DFT results

Task: estimate the DFT (LDA) result for BaPt4Mg in F-43m.
Answer: volume 18.5 Å³/atom

Q: What does DFT (r2SCAN) give for Cs3Li2I5 in Imm2?
A: The volume is 42.7 Å³/atom.

Task: estimate the WC result for Mg2TiGeO6 in C2/m.
Answer: volume 9.6 Å³/atom

Experimentally, SiC (P3m1) at ambient pressure has a volume of 10.35 Å³/atom (diffraction).
Q: What does GFN1-xTB (tight binding) give for 15R-SiC in R3m (at 10 GPa)?
A: The volume is 10.8 Å³/atom.

Task: estimate the PET-OMat-S (machine-learned potential) result for Mg4Bi in P-3m1.
Answer: volume 25.4 Å³/atom

Task: estimate the GFN1-xTB (tight binding) result for In2AlP2As in P3m1 (-3% biaxial strain in the (0001) plane).
Answer: volume 23.7 Å³/atom

Q: What does HSE06+D3 give for Hf2ZrS4Se2 in Cm?
A: The volume is 23.8 Å³/atom.

Q: What does DFT-PBEsol give for Cd5MgSTe5 in P3m1?
A: The volume is 32.4 Å³/atom.

Task: estimate the DFT-PBEsol result for K3La3S3Te2Se in Cm.
Answer: volume 31.7 Å³/atom

When unstrained CaSiO3 (C2/c) is measured, the volume is 13.27 Å³/atom (diffraction).
Q: What does rigid-ion Morse (force field) give for two-layer pseudowollastonite (CaSiO3) in C2/c (-1.2% uniaxial strain along [001])?
A: The volume is 13.4 Å³/atom.

Task: estimate the hybrid DFT (HSE06) result for ZrTaAg in P4/nmm.
Answer: volume 19.3 Å³/atom

Task: estimate the MS-B86bl result for SrPdAs in P63/mmc.
Answer: volume 24.2 Å³/atom

Task: estimate the SevenNet-0 (machine-learned potential) result for GaAlP2 in Cm.
Answer: volume 20.9 Å³/atom

Q: What does DFT-PBEsol give for Cs2CoS2F in P-3m1 (+1.5% uniaxial strain along [0001])?
A: The volume is 21.3 Å³/atom.

Task: estimate the GAM result for Sr2LaTaSe6 in R-3.
Answer: volume 31.5 Å³/atom

Q: What does HISS+SOC give for MgZr3 in P-6m2?
A: The volume is 23.7 Å³/atom.